First-principles data

Task: estimate the DFT-PBEsol result for Ca2CN2BrI (Cm) (remark: doubtful: two programs disagree under PBEsol).
Answer: average electron effective mass 0.79 m₀

Q: What does DFT-PBEsol give for YAuO2 (P63/mmc)?
A: The low-frequency dielectric constant is 11.9.

Q: What does DFT-r2SCAN give for MgZn3Se4 (P-4m2)?
A: The heat of formation is -0.99 eV atom⁻¹.

Q: What does DFT-r2SCAN give for cubic sodium antimonide (Fm-3m) ((001) biaxial strain, ε = +2.25%)?
A: The elastic strain energy is 0.896 meV per atom and the mean in-plane stress σ∥ (positive = tensile) is 0.405 GPa.

Task: estimate the DFT-PBEsol result for Na2CaGeCl6 (R3).
Answer: direction-averaged hole mass mh (harmonic mean) 2.688 m₀, Voigt–Reuss–Hill shear modulus 10.76 GPa, Hill Young's modulus EH 28.71 GPa, c11 42.01 GPa and c12 22.56 GPa

Task: estimate the DFT-PBEsol result for Na2AuCl (Fm-3m).
Answer: direction-averaged hole mass mh (harmonic mean) 0.408 m₀, Voigt–Reuss–Hill shear modulus 7.26 GPa, Hill Young's modulus EH 19.91 GPa, c11 58.74 GPa and c12 9.56 GPa

Task: estimate the DFT-PBEsol result for HfZr2O (Cmmm) (fixed HfTi2O cell).
Answer: room-temperature resistivity 12.4 micro-ohm cm

Task: estimate the DFT-PBEsol result for lanthanum tantalate (LaTaO4) (I41/a) ((001) biaxial strain, ε = +3.6%).
Answer: V/N 14.4 Å³/atom
In the lab, unstrained LaTaO4 (Cmc21) shows a volume of 13.63 Å³/atom (diffraction).

Q: What does SevenNet-l3i5 (machine-learned potential) give for SrScInO4 (Cmc21)?
A: The V/N is 13.4 Å³/atom.

Q: What does DFT-r2SCAN give for HfZrPt2Ga4 (Amm2)?
A: The D_calc is 11.69 g/cm³, the average distance from each atom to its closest neighbor is 2.600 Å, the length of lattice vector a is 6.413 Å, the b is 4.230 Å, the c-axis length is 9.836 Å and the average bond length from Zr to its 17 closest atoms is 3.146 Å.

Task: estimate the AM05 result for Pd2AgZn (P4/mmm) (on the lattice of Au2AgZn).
Answer: average DOS within approximately ±0.2 eV of the Fermi level 0.263 states/eV per atom

Task: estimate the DFT-HSE06 result for FeRuIr6 (Cmmm) (remark: not the ground state; doubtful).
Answer: Voigt–Reuss–Hill shear modulus 215.6 GPa, Hill Young's modulus EH 536.5 GPa, frequency of the highest optical mode at Γ in the computed cell 229.7 cm-1, mixing energy relative to RuIr3 and FeIr3 in the I4/mmm structure 1.927 meV per atom, isotropic Poisson ratio (VRH) 0.244 and longitudinal sound velocity vl (polycrystalline) 5.686 km/s